Compound; Space group; Case; measured; Theory; Result
W2CrB4; #71; -; -; r2SCAN; magnetization M 0.00 Bohr magnetons per atom
lutetium oxide iodide; #129; -; -; r2SCAN, of the electrons alone; "birefringence δ 0.207; index of refraction (n) 2.126"
MgRh6BeP3; P-6m2; -; -; PBEsol with the coupling to phonons; electronic specific heat coefficient γ 12.86 mJ/(mol K²)
La3BiO4Br4; Pmm2; -; -; r2SCAN+rVV10; "D_calc 6.60 g/cm³; E_hull (compound itself excluded from the hull) 2 meV/atom; E_coh per atom 5.54 eV atom⁻¹"
CsK2OI; #123; -; -; r2SCAN+rVV10; formation energy -1.41 eV atom⁻¹
Th2As2O; #14; -; -; r2SCAN; "shear elastic modulus 40 GPa; elastic modulus 106 GPa"
β-copper(I) gallium oxide; -; -; optical gap 1.47 eV (at an unstated temperature, by diffuse reflectance, on a powder); HSE06; calculated Eg (direct) 1.74 eV
RbKNa2O2; Pmma; -; -; r2SCAN; "D_calc 3.29 g/cm³; E_hull (compound itself excluded from the hull) 6 meV/atom; E_coh per atom 2.80 eV atom⁻¹"
InRhSe2Cl2; P21/m; -; -; r2SCAN+rVV10; calculated electronic band gap 1.02 eV
PbThSe; #139; -; -; r2SCAN; "D_calc 10.38 g/cm³; E_hull (compound itself excluded from the hull) -26 meV/atom; E_coh per atom 5.03 eV atom⁻¹; density of states at the Fermi level 0.32 per eV per atom"
RbIF2; #12; -; -; HSE06; calculated electronic band gap 4.13 eV
SrNiSb; #187; compare: mixture; -; RPBE; "V0 (RPBE) 26.67 Å3/atom; E_form (GGA-RPBE) -0.627 eV atom⁻¹"
NaLaSb2; #129; element: Sb; -; r2SCAN, with a core hole; "average Sb 3d5/2 core-electron binding energy (CEBE) in the core-hole approach 526.80 eV; largest Sb 3d5/2 core-level shift between any two sites 1.16 eV"
sodium fluoborate; #88; -; NaBF4 (ferruccite): refractive index 1.3012 (at 589 nm, orthorhombic); r2SCAN, of the electrons alone, at long wavelengths; "index of refraction (n) 1.350; birefringence δ 0.001"
KTlWO4; #2; -; -; r2SCAN+rVV10; magnetization M 0.00 Bohr magnetons per atom
Hf2N2Te; #194; temperature: 300; -; Boltzmann equation in PET-MAD, on a structure that the potential relaxed and DFT didn't; "directionally averaged lattice contribution to the thermal conductivity at 300 K (MLFF + BTE) 9.60 W m-1 K-1; BTE-calculated κ_latt in the direction of easiest heat flow at 300 K (ML interatomic potential) 12.21 W m-1 K-1; κL along the lowest-κ direction at 300 K (MLIP, BTE) 4.38 W m-1 K-1; max/min LTC anisotropy at 300 K (MLIP-BTE) 2.79; κL,avg (300 K, isotopically pure, BTE, MLIP) 10.08 W m-1 K-1; mean relative phonon linewidth at 300 K (BTE, machine-learning potential) 0.9 %"
Y3InO; #221; -; -; PBEsol with the coupling to phonons; electronic specific heat coefficient γ 8.26 mJ/(mol K²)
CaBiSbO6; #149; -; -; r2SCAN; formation energy -1.77 eV atom⁻¹
Lu2CSb; #194; -; -; PBEsol; "direction-averaged CLTE (PBEsol, full QHA, T = 300 K) 10.4 ppm/K; fraction of the positive contribution to thermal expansion canceled by modes with negative Grüneisen parameters at 300 K (PBEsol) 0.0 %"
KCu2S2; #62; -; -; r2SCAN+rVV10; average volume per atom 17.9 Å3/atom
K2PdC2; #164; -; smallest direct gap 2.55 eV (powder, diffuse reflectance); HSE06; calculated Eg (direct) 2.31 eV
ZrGa2; #65; -; volume 17.69 Å³/atom (diffraction); r2SCAN+rVV10; average volume per atom 17.5 Å3/atom
Zn4P2Se; #119; gap: HSE06, wavelength: 589, thickness: 500; -; an independent-particle absorption spectrum (r2SCAN, shifted to HSE06's gap); "calculated absorption onset offset E_onset − Eg 0.18 eV; polarization anisotropy of the absorption onset 0.18 eV; optical absorption coefficient α at 589 nm 3.39 per μm; theoretical maximum solar cell efficiency for a film 500 nm thick 27.0 %; real refractive index (589 nm) 3.47; birefringence at 589 nm 0.175"
LuCuSe2; #62; -; -; r2SCAN+D4; average volume per atom 22.1 Å3/atom